Computed values

Q: What does DFT-r2SCAN give for Mg1 O2 Zn1(11-20) (P3m1, #156)?
A: The E_vac − E_VBM is 5.8 eV.

Q: What does DFT-r2SCAN give for Ir1 Rb1 S2(10-14) (R-3m, #166)?
A: The E_vac − E_VBM is 3.4 eV.

Task: estimate the DFT-r2SCAN result for the (130) surface of SrCaMgP2 (Cmc21).
Answer: E_vac − E_VBM 3.3 eV

Task: estimate the DFT-r2SCAN result for the (110) facet of petedunnite (CaZnSi2O6).
Answer: E_vac − E_VBM 7.5 eV

Task: estimate the DFT-r2SCAN result for Ba5 O1 S4(130) (I4, #79).
Answer: E_vac − E_VBM 4.2 eV

Task: estimate the DFT-r2SCAN result for the (010) surface of K2SrCdSb2 (Pmc21).
Answer: E_vac − E_VBM 2.0 eV

Task: estimate the DFT-r2SCAN result for F3 Sn1(100) (Fm-3m, #225).
Answer: E_vac − E_VBM 7.6 eV

Q: What does DFT-r2SCAN give for the (1-10) surface of K2Mn3O7 (P-1)?
A: The E_vac − E_VBM is 1.8 eV.

Task: estimate the DFT-r2SCAN result for Ba1 In4 Se7(100) (Pmn2_1, #31).
Answer: E_vac − E_VBM 5.1 eV

Task: estimate the r2SCAN+rVV10 result for As1 In1 S1(001) (Pnma, #62).
Answer: E_vac − E_VBM 5.5 eV

Task: estimate the r2SCAN+rVV10 result for strontium arsenate(0001) (R-3m, #166).
Answer: E_vac − E_VBM 4.9 eV

Q: What does DFT-r2SCAN give for scheelite-type calcium molybdate(001)?
A: The E_vac − E_VBM is 7.7 eV.

Q: What does DFT-r2SCAN give for Cd1 Hg1 S1 Se1(010) (Cc, #9)?
A: The E_vac − E_VBM is 5.9 eV.

Q: What does DFT-r2SCAN give for Ba8 O22 V7(0001) (R-3m, #166)?
A: The E_vac − E_VBM is 1.1 eV.

Task: estimate the DFT-r2SCAN result for Cl1 F4 Na1(100) (I4/mcm, #140).
Answer: E_vac − E_VBM 8.2 eV

Q: What does DFT-r2SCAN give for Li1 N3 Si2(110) (Cmc2_1, #36)?
A: The E_vac − E_VBM is 5.7 eV.

Q: What does DFT-r2SCAN give for Ba1 S2 Sr1(110) (P4/mmm, #123)?
A: The E_vac − E_VBM is 4.4 eV.

Q: What does DFT-r2SCAN give for Cd2 Mn1 Te3(11-20) (P3m1, #156)?
A: The E_vac − E_VBM is 5.6 eV.

Task: estimate the DFT-r2SCAN result for B1 strontium oxide(100).
Answer: E_vac − E_VBM 3.8 eV

Q: What does r2SCAN+rVV10 give for In2 Sn1 Te1(110) (I-42d, #122)?
A: The E_vac − E_VBM is 4.7 eV.

Task: estimate the DFT-r2SCAN result for O10 Sn3 Ti2(100) (P2_1, #4).
Answer: E_vac − E_VBM 8.1 eV

Q: What does DFT-r2SCAN give for the (001) surface of Cs2Se (Pnma)?
A: The E_vac − E_VBM is 2.8 eV.

Task: estimate the DFT-r2SCAN result for ilmenite-type calcium stannate(0001).
Answer: E_vac − E_VBM 4.4 eV
In experiments on CaSnO3 (Pnma), the ionisation energy is 8.207 eV (film, 17 nm, in situ UPS).

Q: What does r2SCAN+rVV10 give for Ba1 Ca2 P2(10-11) (P-3m1, #164)?
A: The E_vac − E_VBM is 3.4 eV.